Simulation summary

compound & space group & system & method & remark & result & measured \\
\hline
brucite (MgH$_2$O$_2$) & - & - & PBE+D4 & - & volume 8.0 Å³ per atom & volume = 8.20 Å³/atom (diffraction) \\
white tin (Sn) & - & P = 3 GPa & MACE-MPA-0 (machine-learned potential) & - & lowest optical phonon at the zone centre (negative if imaginary) 50.74 cm⁻¹ & - \\
tetragonal InGa$_2$AlP$_4$ & I-42m, No. 121 & - & GGA-PBEsol & - & density 3.929 g/cm³; mean distance to the nearest neighbour 2.383 Å; lattice constant a 5.548 Å; lattice constant c 11.13 Å; mean distance from the P site to its 4 nearest neighbours 2.406 Å & - \\
alpha-WC & - & uniaxial strain ∥ [0001]: -2.4% & GGA-PBEsol & - & lattice constant a 2.912 Å; lattice constant c 2.760 Å; density 16.04 g/cm³; mean distance to the nearest neighbour 2.175 Å; shortest distance from C to its first shell of neighbours 2.175 Å; longest distance from C to its first shell of neighbours 2.175 Å & unstrained WC (hexagonal, P-6m2): a = 2.9, c = 2.8 Å; unstrained WC (α, hexagonal, P-6m2): density = 15.7 g/cm³ (293 K) \\
AlB2-type YB$_2$ & - & P = 8 GPa & GGA-PBE & - & volume 11.5 Å³ per atom & YB2 (P6/mmm) at ambient pressure: volume = 12.12 Å³/atom (diffraction) \\
rhombohedral Sc$_2$BAlN$_4$ & R3m, No. 160 & - & GGA-PBE & - & formation energy -0.82 eV per atom & - \\
Ti2PtAl & P4/mmm & - & MACE-MPA-0 (machine-learned potential) & without LO-TO splitting & highest zone-center phonon 291 cm⁻¹ & - \\
beta-brass (CuZn) & Pm-3m & at 4 GPa & RPBE & - & volume 13.1 Å³ per atom & CuZn (Pm-3m) at ambient pressure: volume = 12.77 Å³/atom (diffraction) \\
trigonal Ta$_2$VMoC$_2$ & P3m1, No. 156 & - & MACE-MPA-0 (machine-learned potential) & - & shear modulus (Hill average) 117.4 GPa; Young's modulus (Hill average) 309.4 GPa; elastic constant C11 492.1 GPa; elastic constant C12 180.0 GPa; elastic constant C13 181.0 GPa; elastic constant C33 477.0 GPa & - \\
tetragonal TiTaC$_2$ & P4/mmm, No. 123 & - & PET-OMAD-S (machine-learned potential) & - & volume 10.4 Å³ per atom & - \\
2H-SiC & P6$_3$mc, No. 186 & wurtzite starting geometry & GW (G₀W₀@LDA) & - & calculated smallest direct gap 5.010 eV & SiC (cubic, F-43m): smallest direct gap = 6.0 eV (300 K) \\
cubic Na$_2$S & - & (001) biaxial strain, ε$_∥$ = +2%, ε$_⊥$ = 0 & GGA-PBEsol & - & energy relative to the unstrained cell 3.429 meV/atom; mean in-plane stress, positive in tension 1.337 GPa & - \\